## tetragonal YMg8Zn4 [I4/mmm]
r²SCAN results
11 component of the elastic stiffness tensor in Voigt notation: 120 GPa
12 component of the elastic stiffness tensor in Voigt notation: 16.5 GPa
13 component of the elastic stiffness tensor in Voigt notation: 26.8 GPa
33 component of the elastic stiffness tensor in Voigt notation: 103 GPa
44 component of the elastic stiffness tensor in Voigt notation: 38.3 GPa
66 component of the elastic stiffness tensor in Voigt notation: 40.6 GPa

## La2SnSe [I41/amd]
r2SCAN+rVV10 results
11 component of the elastic stiffness tensor in Voigt notation: 142 GPa
12 component of the elastic stiffness tensor in Voigt notation: 17.7 GPa
13 component of the elastic stiffness tensor in Voigt notation: 16.2 GPa
33 component of the elastic stiffness tensor in Voigt notation: 145 GPa
44 component of the elastic stiffness tensor in Voigt notation: 20.1 GPa
66 component of the elastic stiffness tensor in Voigt notation: 23.2 GPa

## TmMg2 [P63/mmc]
r²SCAN results
11 component of the elastic stiffness tensor in Voigt notation: 85.9 GPa
12 component of the elastic stiffness tensor in Voigt notation: 31.6 GPa
13 component of the elastic stiffness tensor in Voigt notation: 22.9 GPa
33 component of the elastic stiffness tensor in Voigt notation: 94.4 GPa
44 component of the elastic stiffness tensor in Voigt notation: 24.3 GPa

## tetragonal V5RuGe2 [P-4m2]
r²SCAN results
11 component of the elastic stiffness tensor in Voigt notation: 392 GPa
12 component of the elastic stiffness tensor in Voigt notation: 132 GPa
13 component of the elastic stiffness tensor in Voigt notation: 117 GPa
33 component of the elastic stiffness tensor in Voigt notation: 443 GPa
44 component of the elastic stiffness tensor in Voigt notation: 108 GPa
66 component of the elastic stiffness tensor in Voigt notation: 114 GPa

## orthorhombic CoGaGe [Pnma]
r²SCAN results
44 component of the elastic stiffness tensor in Voigt notation: 40.2 GPa
55 component of the elastic stiffness tensor in Voigt notation: 91.2 GPa
66 component of the elastic stiffness tensor in Voigt notation: 68.7 GPa

## hexagonal Y3PdAg2In3 [P-62m]
r²SCAN results
11 component of the elastic stiffness tensor in Voigt notation: 136 GPa
12 component of the elastic stiffness tensor in Voigt notation: 54.4 GPa
13 component of the elastic stiffness tensor in Voigt notation: 68.8 GPa
33 component of the elastic stiffness tensor in Voigt notation: 102 GPa
44 component of the elastic stiffness tensor in Voigt notation: 56.1 GPa

## PtGa3 [Cmcm]
r²SCAN results
11 component of the elastic stiffness tensor in Voigt notation: 127 GPa
12 component of the elastic stiffness tensor in Voigt notation: 110 GPa
13 component of the elastic stiffness tensor in Voigt notation: 95.7 GPa
22 component of the elastic stiffness tensor in Voigt notation: 246 GPa
23 component of the elastic stiffness tensor in Voigt notation: 64.7 GPa
33 component of the elastic stiffness tensor in Voigt notation: 163 GPa

## antiferroelectric orthorhombic lead hafnate
r²SCAN results
44 component of the elastic stiffness tensor in Voigt notation: 77.9 GPa
55 component of the elastic stiffness tensor in Voigt notation: 69.9 GPa
66 component of the elastic stiffness tensor in Voigt notation: 85.6 GPa

## triclinic C10H8MnN6O4S2 [P-1]
r2SCAN+rVV10 results
24 component of the elastic stiffness tensor in Voigt notation: 0.0 GPa
25 component of the elastic stiffness tensor in Voigt notation: -1.9 GPa
26 component of the elastic stiffness tensor in Voigt notation: -4.3 GPa
34 component of the elastic stiffness tensor in Voigt notation: -4.1 GPa
35 component of the elastic stiffness tensor in Voigt notation: 4.1 GPa
36 component of the elastic stiffness tensor in Voigt notation: -5.9 GPa

## rhombohedral CaY2HfO6 [R3]
r²SCAN results
11 component of the elastic stiffness tensor in Voigt notation: 267 GPa
12 component of the elastic stiffness tensor in Voigt notation: 131 GPa
13 component of the elastic stiffness tensor in Voigt notation: 86.1 GPa
33 component of the elastic stiffness tensor in Voigt notation: 181 GPa
44 component of the elastic stiffness tensor in Voigt notation: 66.3 GPa
14 component of the elastic stiffness tensor in Voigt notation: 8.5 GPa

## monoclinic BaMg9Pd3 [C2/m]
r²SCAN results
11 component of the elastic stiffness tensor in Voigt notation: 113 GPa
12 component of the elastic stiffness tensor in Voigt notation: 22.8 GPa
13 component of the elastic stiffness tensor in Voigt notation: 30.1 GPa
22 component of the elastic stiffness tensor in Voigt notation: 67.3 GPa
23 component of the elastic stiffness tensor in Voigt notation: 47.5 GPa
33 component of the elastic stiffness tensor in Voigt notation: 86.1 GPa

## triclinic LaMnN3 [P-1]
r²SCAN results
11 component of the elastic stiffness tensor in Voigt notation: 226 GPa
12 component of the elastic stiffness tensor in Voigt notation: 62.2 GPa
13 component of the elastic stiffness tensor in Voigt notation: 91.7 GPa
22 component of the elastic stiffness tensor in Voigt notation: 176 GPa
23 component of the elastic stiffness tensor in Voigt notation: 55.6 GPa
33 component of the elastic stiffness tensor in Voigt notation: 202 GPa

## beta-nickel monoaluminide
r²SCAN results
11 component of the elastic stiffness tensor in Voigt notation: 234 GPa
12 component of the elastic stiffness tensor in Voigt notation: 149 GPa
44 component of the elastic stiffness tensor in Voigt notation: 135 GPa
observed: C11 211.5 GPa (single crystal), C12 135.4 GPa (single crystal), C44 112 GPa (B2, single crystal, 298 K)

## monoclinic ordered Sr3As1.5P0.5 [P21/c]
r2SCAN+rVV10 results
11 component of the elastic stiffness tensor in Voigt notation: 59.3 GPa
12 component of the elastic stiffness tensor in Voigt notation: 28.0 GPa
13 component of the elastic stiffness tensor in Voigt notation: 22.8 GPa
22 component of the elastic stiffness tensor in Voigt notation: 80.4 GPa
23 component of the elastic stiffness tensor in Voigt notation: 24.8 GPa
33 component of the elastic stiffness tensor in Voigt notation: 43.8 GPa

## monoclinic Ta5W [C2/m]
r²SCAN results
11 component of the elastic stiffness tensor in Voigt notation: 314 GPa
12 component of the elastic stiffness tensor in Voigt notation: 174 GPa
13 component of the elastic stiffness tensor in Voigt notation: 162 GPa
22 component of the elastic stiffness tensor in Voigt notation: 320 GPa
23 component of the elastic stiffness tensor in Voigt notation: 164 GPa
33 component of the elastic stiffness tensor in Voigt notation: 314 GPa

## tetragonal ordered Ba1.5Ca0.5Mg [P4/mmm]
r²SCAN results
11 component of the elastic stiffness tensor in Voigt notation: 23.0 GPa
12 component of the elastic stiffness tensor in Voigt notation: 8.5 GPa
13 component of the elastic stiffness tensor in Voigt notation: 11.8 GPa
33 component of the elastic stiffness tensor in Voigt notation: 19.3 GPa
44 component of the elastic stiffness tensor in Voigt notation: 15.1 GPa
66 component of the elastic stiffness tensor in Voigt notation: 12.9 GPa